Computed values

PBE+D3 gives AsIn10P8Sb (Pm, no. 6) a theoretical bandgap of 0.00 eV. DFT (LDA) gives La3Si2 (P4/mbm, no. 127) an average volume per atom of 26.2 Å3/atom. Experimentally, Mn0.5Cd0.5S (alloy) has an optical gap of 2.24 eV (powder, direct-gap plot, (αhν)^2, diffuse reflectance Tauc plot). r2SCAN+rVV10 predicts that CdMnS2 (P3m1, no. 156) (remark: not the ground state) has a theoretical bandgap of 1.07 eV. HSEsol predicts that a 2D sheet of SSeW (remark: doubtful: the step to a band edge, which was taken from another method's bands, may not hold here) has a theoretical bandgap of 0.00 eV. DFT-PBEsol gives AsOsP (Pmn21, no. 31) (6 GPa) a theoretical Eg^dir of 1.079 eV. MACE-MPA-0 (machine-learned potential) gives LiNiSi2 (Cmcm, no. 63) (remark: doubtful: it relaxed to a cell whose proportions differ from the given one's by over 8%) a lowest optical phonon frequency at Γ (imaginary shown as negative) of 97.49 cm^-1. DFT-PBEsol gives AlBr4Rb (P21/c, no. 14) an average Al-site bond length (4 nearest neighbors) of 2.470 Å. Experimentally, AgI (F-43m) has a volume of 34.31 Å³/atom (diffraction). GFN1-xTB (tight binding) gives zinc-blende silver iodide an average volume per atom of 36.0 Å3/atom. Experiment gives Bi2Ca4O (I4/mmm) a = 4.719 Å. DFT-PBEsol predicts that anti-Ruddlesden–Popper Bi2Ca4O has an a of 4.695 Å, a c of 16.35 Å, a density of 5.474 g/cc and a mean distance to the closest neighbouring atom of 2.684 Å. DFT-PBEsol predicts that BiO3Ti (R3m, no. 160) has an average volume per atom of 12.3 Å3/atom. HSE06@PBE gives H2Na2OSe (Pm, no. 6) (lattice parameters set to Na2H2OS values) a theoretical bandgap of 3.42 eV. In experiments on CsBr (CsCl type, Pm-3m), the band gap is 7.3 eV (mostly low-temperature values). SCAN gives rock-salt cesium bromide a theoretical Eg^dir of 4.863 eV. MACE-MPA-0 (machine-learned potential) gives AlBi3O6 (Imm2, no. 44) a lowest optical phonon frequency at Γ (imaginary shown as negative) of -130.4 cm^-1. Experimentally, HInO2 (Pmn21) has an optical gap of 3.7 eV (at an unstated temperature, by diffuse reflectance, on a powder). mBJ gives HInO2 (Pnnm, no. 58) (lattice parameters set to HGaO2 values) a theoretical bandgap of 5.62 eV. DFT-r2SCAN gives MnAl2O4 (Fd-3m) (on the lattice of MnV2O4) a magnetization M of 0.71 Bohr magnetons per atom. DFT (LDA) predicts that NaYAsBr (P4/mmm) (-3% biaxial strain in the (001) plane) (remark: doubtful) has a mean density of states in a window of roughly ±0.2 eV centred on EF of 0.039 states/eV per atom.